According to r²SCAN, RhIr5 intermetallic (No. 65) has a volume per atom of 14.1 A^3/atom.
At the r²SCAN level, the magnesium cadmium sulfide Mg4CdS5 (No. 119) shows a calculated energy band gap of 3.25 eV.
According to r²SCAN, CO2 (carbon dioxide) (No. 167) has a formation enthalpy of -1.35 eV/atom.
According to GGA-PBEsol, the copper cadmium vanadium oxide CuCdVO4 (No. 63) has a bulk elastic modulus of 116 GPa.
According to py-sc-fermi, on r²SCAN's energies with HSE06's band edges, Ba2In2O5 (barium indate) (No. 46) has a log₁₀ of the 300 K free-electron density in electrons per cubic centimeter of 18.5, a depth of the electron chemical potential below the bottom of the conduction band at 300 K of -0.01 eV and a log₁₀ N_D (dissolved donors, cm⁻³) of 18.7.
According to HSE, NaNd(SO4)2 (No. 2) (remark: 4f levels left out) has a calculated smallest valence-to-conduction band separation at the same k-point of 7.64 eV.
At the r²SCAN level, the zirconium ruthenium silicide Zr2Ru3Si4 (No. 15) shows a formation enthalpy of -0.92 eV/atom.
According to r²SCAN, the (100) surface of HfIrCu (Cmcm) has a vacuum work function of 4.25 eV.
According to r²SCAN, Ba2PI (No. 166) (temperature: 300, carriers: electrons, doping: 19) has an AMSET n-type PF_best/PF_worst at 300 K and the optimal doping for the best axis of 1.1, a maximum n-type thermoelectric figure of merit at 300 K for an assumed κ_L of 0.41, a CBM deformation potential E_def of 3.5 eV, an optical dielectric constant (AMSET input) of 5.2, an AMSET input static dielectric constant ε_0 of 12.1 and an effective polar optical phonon energy of 22 meV.
According to r²SCAN, Sr3(BO3)2 (strontium orthoborate) (No. 167) has a theoretical density of 4.26 g/cc, an energy above the lowest-energy combination of other phases of -80 meV atom⁻¹ and an atomisation energy per atom of 6.26 eV/atom.
At the r²SCAN level, SrCa3O4 (R-3m) shows a net spin moment of 0.00 μB/atom.
At the r²SCAN level, Y2ReAl3 intermetallic (No. 166) shows a theoretical density of 6.36 g/cc, an energy above the lowest-energy combination of other phases of 50 meV atom⁻¹, an atomisation energy per atom of 4.88 eV/atom and a total DOS at the Fermi energy of 0.59 per eV per atom.
As measured, TaON (P21/c) has a smallest direct gap of 2.67 eV (powder, optical) and a band gap of 2.4 eV (powder, metal-loaded photocatalyst). At the HSE level, beta-tantalum oxynitride (No. 14) shows a calculated smallest valence-to-conduction band separation at the same k-point of 3.37 eV and a calculated band gap including spin-orbit coupling of 3.13 eV.
At the HSE level, Ag2TeO4 (silver tellurate) (No. 15) shows a calculated smallest valence-to-conduction band separation at the same k-point of 1.25 eV.
At the r²SCAN level, a (001) slab of MnIr2 intermetallic (No. 63) shows a vacuum work function of 5.08 eV.
At the the study of a defect (r²SCAN, against HSE06's band edges) level, Cr substituting for In in indium aluminum phosphide InAlP2 (No. 115) shows an E_f(defect) at E_F = (E_V + E_C)/2 for the most favorable chemical potentials of 1.49 eV.
At the RPBE level, Li3Tl intermetallic (No. 225) shows an adsorption energy of atomic hydrogen at the GGA-RPBE level of -0.537 eV, a ΔE_ads(CO) at the RPBE level of -0.53 eV and a RPBE adsorption energy of H relative to that of CO of 0.00 eV.
At the r²SCANh level, the lutetium gallium tantalum oxide Lu7GaTa8O32 (No. 5) shows a volume per atom of 12.0 A^3/atom.
According to r²SCAN, a B interstitial in scandium zirconium nitride Sc3Zr5N8 (No. 166) has a ΔM_tot of the cell on adding one B atom of 0.00 μB.
According to r²SCAN, Tc2Al intermetallic (No. 139) has a volume per atom of 13.9 A^3/atom.
According to r²SCAN, the manganese gallium silicide Mn2Ga2Si (No. 164) has a theoretical density of 6.37 g/cc, an energy above the lowest-energy combination of other phases of 114 meV atom⁻¹, an atomisation energy per atom of 3.50 eV/atom and a total DOS at the Fermi energy of 0.41 per eV per atom.
At the r²SCAN level, SrAu5Zn (I-4m2) shows a theoretical density of 13.74 g/cc, an energy above the lowest-energy combination of other phases of 16 meV atom⁻¹, an atomisation energy per atom of 3.36 eV/atom and a total DOS at the Fermi energy of 0.32 per eV per atom.
According to RPBE, a (301) slab of Fe4Ni5 intermetallic (No. 139) has a ΔE_ads(OH) at the RPBE level of -0.45 eV, an adsorption energy of atomic chlorine at the GGA-RPBE level of -1.23 eV and a RPBE adsorption energy of Cl relative to that of OH of -0.778 eV.
According to r²SCAN, the indium tungsten oxide InWO4 (No. 164) has a formation enthalpy of -2.01 eV/atom.
According to r²SCAN, the zirconium titanium nitride ZrTi4N6 (No. 12) has a formation enthalpy of -1.75 eV/atom.
At the r²SCAN level, a (211) slab of praseodymium indium germanide Pr2InGe2 (No. 127) shows a surface energy of 0.88 J m⁻².
According to GGA-PBEsol, the (221) surface of V2IrB2 (Pnnm) has a surface energy of 3.06 J m⁻².
At the r²SCAN level, a (102) slab of niobium nickel silicide Nb4NiSi (No. 124) (spin polarization neglected) shows a vacuum work function of 3.82 eV.
According to r²SCAN, a (001) slab of Pr2O2Te (praseodymium oxytelluride) (No. 139) has a surface energy of 0.72 J m⁻².
At the r²SCAN level, the (010) surface of Cs10SbAsS8Cl4 (Imm2) shows a surface energy of 0.17 J m⁻².
According to r²SCAN+rVV10, La4ThBi5 intermetallic (No. 87) has a theoretical density of 8.53 g/cc, an energy above the lowest-energy combination of other phases of 0 meV atom⁻¹, an atomisation energy per atom of 4.81 eV/atom and a total DOS at the Fermi energy of 0.28 per eV per atom.
Experimentally, Sr2Pt2In (C2/c) has a volume of 24.86 Å³/atom (diffraction). According to r²SCAN+rVV10, Sr2Pt2In intermetallic (No. 15) has a volume per atom of 24.8 A^3/atom.